Ca3Ir4Si4 (I-43m): calculated and measured properties

Volume
- calculated, PBE: 18.93 Å³/atom
- calculated, r2SCAN: 18.58 Å³/atom
- expt.: 18.55 Å³/atom (diffraction)